{"formula": "realgar (As₄S₄)", "sg": "#14", "xc": "r2SCAN+rVV10", "mean atomic volume [Å^3/atom]": 24.9, "experimental value": "volume 25.00 Å³/atom (293 K, diffraction)"}
{"formula": "CaRu2GeN", "sg": "Cmcm", "xc": "r2SCAN", "mean atomic volume [Å^3/atom]": 15.4}
{"formula": "Ruddlesden–Popper Ba₃O₇Zr₂", "xc": "HSE06", "mean atomic volume [Å^3/atom]": 15.9}
{"formula": "Al₂Ca₅", "sg": "#166", "xc": "r2SCAN", "mean atomic volume [Å^3/atom]": 32.2}
{"formula": "CrF₅Zn", "sg": "#15", "xc": "r2SCAN+U", "mean atomic volume [Å^3/atom]": 12.1}
{"formula": "InRh₃", "sg": "#221", "xc": "r2SCAN", "mean atomic volume [Å^3/atom]": 15.1}
{"formula": "rock-salt LaSb", "sg": "Fm-3m", "xc": "r2SCAN+rVV10", "mean atomic volume [Å^3/atom]": 34.8, "experimental value": "volume 34.17 Å³/atom (diffraction)"}
{"formula": "BaF₅In", "sg": "#15", "xc": "r2SCAN", "mean atomic volume [Å^3/atom]": 14.1}
{"formula": "C15 Co₂Sc", "case": "spin-restricted", "xc": "r2SCAN", "mean atomic volume [Å^3/atom]": 13.0, "experimental value": "Co2Sc (Fd-3m): volume 13.63 Å³/atom (diffraction)"}
{"formula": "Mn₂Pd₇Sn₃", "sg": "#139", "xc": "r2SCAN", "mean atomic volume [Å^3/atom]": 16.2}
{"formula": "Dy2PdGe", "sg": "P21/m", "xc": "r2SCAN", "mean atomic volume [Å^3/atom]": 22.7}
{"formula": "Ca2Ru2O7", "sg": "Fd-3m", "xc": "r2SCAN", "mean atomic volume [Å^3/atom]": 12.1}
{"formula": "N₂Sn₂Th₃", "sg": "#12", "xc": "r2SCAN+rVV10", "mean atomic volume [Å^3/atom]": 24.7}
{"formula": "Y4FeGe8", "sg": "Pmm2", "xc": "r2SCAN", "mean atomic volume [Å^3/atom]": 20.5}
{"formula": "vasilite (Pd₁₆S₇)", "xc": "r2SCAN", "mean atomic volume [Å^3/atom]": 15.8, "experimental value": "volume 15.48 Å³/atom (diffraction)"}
{"formula": "BeCu₂SiTe₄", "sg": "#121", "xc": "r2SCAN", "mean atomic volume [Å^3/atom]": 25.1}
{"formula": "TiNbIr2", "sg": "P4/mmm", "xc": "r2SCAN", "mean atomic volume [Å^3/atom]": 15.4}
{"formula": "Mg7Hf(BO3)6", "sg": "R-3", "xc": "r2SCAN", "mean atomic volume [Å^3/atom]": 10.0}
{"formula": "Pt₂Ta", "sg": "#63", "xc": "r2SCAN", "mean atomic volume [Å^3/atom]": 16.1, "experimental value": "volume 15.90 Å³/atom (diffraction)"}
{"formula": "Sr2CuSi", "sg": "R3m", "xc": "r2SCAN", "mean atomic volume [Å^3/atom]": 31.9}
{"formula": "Nb4O5", "sg": "Cmmm", "xc": "r2SCAN", "mean atomic volume [Å^3/atom]": 12.3, "experimental value": "Nb4O5 (P42/nmc): volume 11.83 Å³/atom (diffraction)"}
{"formula": "NaSbTeO6", "sg": "P-31c", "xc": "r2SCAN", "mean atomic volume [Å^3/atom]": 13.4}
{"formula": "AsS₃Sb", "sg": "#62", "xc": "r2SCAN+rVV10", "mean atomic volume [Å^3/atom]": 23.3}
{"formula": "Bi₈Te₃", "sg": "#166", "xc": "rev-vdW-DF2", "mean atomic volume [Å^3/atom]": 35.3}